{"compound": "zinc indium selenide", "space_group": "I-4", "system": "under biaxial strain of +1.5% in the (001) plane", "method": "DFT (r2SCAN)", "static dielectric constant": 10}
{"compound": "thallium tantalum selenide", "space_group": "I-43m", "method": "DFT (PBEsol)", "static dielectric constant": 20}
{"compound": "lithium calcium germanate", "space_group": "I-42m", "system": "under biaxial strain of -0.5% in the (001) plane", "method": "DFT (PBEsol)", "static dielectric constant": 10}
{"compound": "ScGaN2", "space_group": "P3m1", "method": "DFT (PBE)", "static dielectric constant": 13}
{"compound": "zirconium molybdate", "space_group": "P-3m1", "system": "under biaxial strain of -0.75% in the (0001) plane", "method": "PBE+D3(BJ)", "static dielectric constant": 12}
{"compound": "zirconium nitride chloride", "space_group": "R-3m", "system": "under 3 GPa", "method": "PBE+D3(BJ)", "static dielectric constant": 13}
{"compound": "AlInGa2O6", "space_group": "P-3m1", "method": "DFT (PBEsol)", "static dielectric constant": 17}
{"compound": "Zn5S2Se2Te", "space_group": "I-4m2", "system": "+2% strain applied along the [001] axis", "method": "DFT (PBEsol)", "remark": "doubtful", "static dielectric constant": 11}
{"compound": "2H-WSSe", "space_group": "P6_3mc", "system": "+1.8% [0001]/[11-20] shear strain", "method": "PBE+D3(BJ)", "static dielectric constant": 13}
{"compound": "TiSiO4", "space_group": "F-43m", "method": "DFT (PBE)", "static dielectric constant": 5, "lab value": "Ti0.5Si0.5O2 (alloy): static permittivity = 23 (sol-gel film calcined at 600 C, 0.5 kHz to 13 MHz, approximate)"}
{"compound": "double perovskite cesium sodium scandium chloride", "method": "DFT (PBEsol)", "static dielectric constant": 8}
{"compound": "AlN", "space_group": "Fm-3m", "method": "DFT (PBEsol)", "static dielectric constant": 17, "lab value": "AlN (phase not stated): static permittivity = 8.5 (ceramic, solid-phase sintered)"}
{"compound": "zinc-blende CdS", "space_group": "F-43m", "system": "-0.75% biaxial strain in the (110) plane", "method": "DFT (PBEsol)", "remark": "doubtful", "static dielectric constant": 10, "lab value": "unstrained CdS (P63mc): static permittivity = 9.4"}
{"compound": "lead tetrafluoride", "space_group": "I4/mmm", "system": "under 8 GPa", "method": "PBE+D3(BJ)", "remark": "doubtful", "static dielectric constant": 18}
{"compound": "hexagonal La2O3", "space_group": "P-3m1", "system": "-4.5% biaxial strain in the (11-20) plane, other dimensions held", "method": "DFT (PBEsol)", "static dielectric constant": 20, "lab value": "unstrained La2O3 (P-3m1): static permittivity = 30 (approximate)"}
{"compound": "MgZnO2", "space_group": "R-3m", "system": "+4.5% strain along the [0001] axis, no transverse cell relaxation", "method": "DFT (PBE)", "static dielectric constant": 25}
{"compound": "Mg3CdO4", "space_group": "Pm-3m", "system": "under 1.5 GPa", "method": "DFT (PBEsol)", "static dielectric constant": 18}
{"compound": "BST50", "space_group": "Cm", "system": "(001)-plane biaxial strain: +4.5%, cell clamped out of plane", "method": "DFT (PBEsol)", "remark": "doubtful", "static dielectric constant": 96, "lab value": "unstrained Ba0.5Sr0.5TiO3 (alloy, Pm-3m): static permittivity = 1077 (RLC bridge at 1 kHz)"}
{"compound": "MgZnSe2", "space_group": "P3m1", "system": "-1.6% biaxial strain in the (0001) plane", "method": "DFT (PBEsol)", "static dielectric constant": 9}
{"compound": "Cu2GaAlO4", "space_group": "P-3m1", "system": "under biaxial strain of -1.2% in the (0001) plane", "method": "DFT (PBEsol)", "static dielectric constant": 10}
{"compound": "cubic K2SiF6", "space_group": "Fm-3m", "method": "DFT (PBEsol)", "static dielectric constant": 6}
{"compound": "zinc-blende aluminum phosphide", "space_group": "F-43m", "method": "DFT-LDA", "static dielectric constant": 10, "lab value": "static permittivity = 9.83"}
{"compound": "scandium disilicate", "space_group": "P2_1/m", "method": "DFT (r2SCAN)", "static dielectric constant": 13}
{"compound": "GaAl2As2Sb", "space_group": "Imm2", "method": "DFT (PBEsol)", "remark": "doubtful", "static dielectric constant": 14}
{"compound": "Ba2ScTaO6", "space_group": "P4/mmm", "system": "constrained to the Ba2AlTaO6 lattice", "method": "DFT (PBEsol)", "remark": "doubtful", "static dielectric constant": 58}
{"compound": "Cd2LaSbO6", "space_group": "R-3", "method": "DFT (PBEsol)", "static dielectric constant": 22}
{"compound": "B1 lithium hydride", "system": "under biaxial strain of -1% in the (111) plane", "method": "DFT (PBEsol)", "static dielectric constant": 14, "lab value": "unstrained LiH (Fm-3m): static permittivity = 13.2 (298 K, lithium-6 isotope)"}
{"compound": "lead metastannate", "space_group": "P4mm", "system": "constrained to the PbTiO3 lattice", "method": "DFT (PBEsol)", "static dielectric constant": 112, "lab value": "unstrained PbSnO3 (phase not stated): static permittivity = 12 (ceramic, 293 K, at 1 MHz, high dielectric loss)"}
{"compound": "ScCuS2", "space_group": "P3m1", "method": "DFT (PBEsol)", "static dielectric constant": 20}
{"compound": "CsKBr2", "space_group": "P-3m1", "system": "under biaxial strain of +1.5% in the (0001) plane", "method": "DFT (PBEsol)", "static dielectric constant": 6}
{"compound": "TaSbO5", "space_group": "Pm", "system": "under biaxial strain of -4.5% in the (001) plane", "method": "DFT (PBEsol)", "static dielectric constant": 15}
{"compound": "Sn3SiO8", "space_group": "P2", "method": "DFT (PBEsol)", "static dielectric constant": 14}